Calculated properties

We ran PBEsol on orthorhombic TiWO₄ (space group Imm2, no. 44) ((001) in-plane biaxial strain of +2.4%) and found that its density of states within about 0.2 eV of the Fermi energy is 0.294 states/eV per atom, its energy relative to the unstrained structure is 11.53 meV atom⁻¹ and its average in-plane stress (tensile positive) is 4.697 GPa.
When trigonal VWSeTe₃ (space group P3m1, no. 156) is calculated with rev-vdW-DF2, the density of states within about 0.2 eV of the Fermi energy is 0.335 states/eV per atom, the spin polarisation in the vicinity of the Fermi level is -43.23 % and the maximum site-projected spin moment is 0.811 μ_B.
When rhombohedral Sn₂Si₃Ge₅ (space group R3m, no. 160) (uniaxially strained by -4.5% along [11̄00]) is calculated with RPBE, the density of states within about 0.2 eV of the Fermi energy is 0.077 states/eV per atom.
We ran PBE on Cr3Si-type AlMo₃ (+2.4% equibiaxial strain in (001), other strain components zero) and found that its density of states within about 0.2 eV of the Fermi energy is 0.489 states/eV per atom.
When monoclinic Pt₂Ir₂GeSi₃ (space group Pm, no. 6) (uniaxially strained by +2% along [100]) is calculated with PBEsol, the density of states within about 0.2 eV of the Fermi energy is 0.167 states/eV per atom, the energy relative to the unstrained structure is 5.594 meV atom⁻¹ and the tension-positive uniaxial stress is 5.973 GPa.
We ran AM05 on monoclinic Nb₂Ta₃C₅ (space group C2/m, no. 12) ((010) in-plane biaxial strain of -2.4%) and found that its density of states within about 0.2 eV of the Fermi energy is 0.313 states/eV per atom.
We ran r2SCAN on orthorhombic Hf₄ZrN₅ (space group Immm, no. 71) and found that its density of states within about 0.2 eV of the Fermi energy is 0.282 states/eV per atom.
When hexagonal NbAlSe₂Te₂ (space group P6̄m2, no. 187) is calculated with SCAN, the density of states within about 0.2 eV of the Fermi energy is 1.071 states/eV per atom.
When Sr2MnWO6 (P21/c) is measured, the ordered moment is 4.54 μB (for Mn, 2.4 K, neutron powder diffraction). We ran LDA on cubic double perovskite Sr2MnWO6 (space group Fm-3m) and found that its density of states within about 0.2 eV of the Fermi energy is 0.269 states/eV per atom, its spin polarisation in the vicinity of the Fermi level is -98.99 % and its maximum site-projected spin moment is 1.230 μ_B.
When a sheet of ReMoO6 is calculated with PBE, the density of states within about 0.2 eV of the Fermi energy is 0.220 states/eV per atom.
When hexagonal NiAgCo₆ (space group P6̄m2, no. 187) is calculated with vdW-DF-C09, the density of states within about 0.2 eV of the Fermi energy is 0.846 states/eV per atom, the spin polarisation in the vicinity of the Fermi level is -64.66 % and the maximum site-projected spin moment is 1.653 μ_B.
We ran PBEsol on ZnZrO2Se (space group P4/mmm) and found that its density of states within about 0.2 eV of the Fermi energy is 0.276 states/eV per atom.